Calculated properties

Task: estimate the DFT-r2SCAN result for CsRbNa₂Ti₂O₆ [Amm2].
Answer: E_f -2.66 eV atom⁻¹

Q: What does DFT-PBEsol give for LaCuTe [P6̄m2] (on the lattice of LaPdTe)?
A: The frequency of the lowest Γ-point optical mode (negative values denote imaginary frequencies) is -37.78 cm⁻¹.

In the lab, unstrained NbPt2 (Immm) shows a volume of 15.60 Å³/atom (diffraction).
Q: What does HISS give for NbPt₂ [Immm] (+1% uniaxial strain along [010])?
A: The atomic volume is 15.5 Å^3/atom.

Task: estimate the MACE-MPA-0+D3(BJ) (machine-learned potential) result for Ca₅OSe₄ [I4̄m2].
Answer: atomic volume 29.3 Å^3/atom